{"compound": "Fe12SiO4(PO4)7", "space_group": "P1", "method": "r2SCAN+U", "remark": "the magnetic order is undecided", "total magnetic moment per atom [μB per atom]": 0.0}
{"compound": "Ba3SrBi2RhIrO10", "space_group": "C2", "method": "r2SCAN meta-GGA", "total magnetic moment per atom [μB per atom]": 0.0}
{"compound": "titanium tantalum molybdenum phosphide TiTa6MoP8", "space_group": "Cmm2", "method": "DFT (PBEsol)", "modulus of rigidity (G) [GPa]": 125, "Young's modulus [GPa]": 314}
{"compound": "magnesium zirconium nitride MgZrN2", "space_group": "R-3m", "method": "r2SCANh", "total magnetic moment per atom [μB per atom]": 0.0}
{"compound": "tantalum tungsten sulfide Ta2WS6", "space_group": "P6_3/mcm", "method": "r2SCAN meta-GGA", "density [g/cm^3]": 6.86, "formation energy with respect to competing phases [meV atom⁻¹]": 18, "cohesive energy of the solid [eV per atom]": 5.71, "density of states at the Fermi level [per eV per atom]": 0.51}
{"compound": "CsMnN2", "space_group": "Cmce", "method": "r2SCAN meta-GGA", "surface energy of the most stable facet and termination [J m⁻²]": 0.13, "work function Φ for the most stable facet and termination [eV]": 1.63}
{"compound": "CsRbBa3PtHfTa2O13", "space_group": "Cmcm", "method": "r2SCAN+rVV10", "V/N [Å³/atom]": 15}
{"compound": "sodium barium titanium oxide Na6BaTi8O20", "space_group": "R-3", "method": "r2SCAN+U", "V/N [Å³/atom]": 12}
{"compound": "Co-Ir-Pd compound Co4IrPd4", "space_group": "I4/mmm", "system": "(001) face", "method": "r2SCAN meta-GGA", "energy of oxygen adsorption with the regularized-restored SCAN (r²SCAN) functional [eV]": 1.21}
{"compound": "Zr5N6F2", "space_group": "R-3m", "method": "r2SCAN+rVV10", "B_0 [GPa]": 196}
{"compound": "Sr4SiSe2", "space_group": "I-42d", "method": "r2SCAN meta-GGA", "total magnetic moment per atom [μB per atom]": 0.0}
{"compound": "magnesium molybdenum nitride MgMoN2", "space_group": "P-6m2", "method": "r2SCAN meta-GGA", "V/N [Å³/atom]": 10, "measured": "MgMoN2 (P63/mmc): volume = 9.68 Å³/atom (298 K, diffraction)"}
{"compound": "silica", "space_group": "C2/m", "method": "r2SCAN meta-GGA", "B_0 [GPa]": 34, "measured": "SiO2 (amorphous, fused quartz): bulk modulus = 36.4 GPa (ultrasonic)"}
{"compound": "cesium terbium copper germanide CsTb3Cu8Ge8", "space_group": "P4/mmm", "method": "r2SCAN meta-GGA", "enthalpy of formation [eV per atom]": -0.4}
{"compound": "lutetium gallium aluminum oxide Lu2GaAlO6", "space_group": "P2_1/c", "method": "HSE06 hybrid DFT", "remark": "without LO-TO splitting", "highest-frequency Γ mode without LO–TO splitting [cm-1]": 706}
{"compound": "yttrium platinum niobium oxide YPtNbO6", "space_group": "P-31c", "method": "r2SCAN meta-GGA", "total magnetic moment per atom [μB per atom]": 0.0}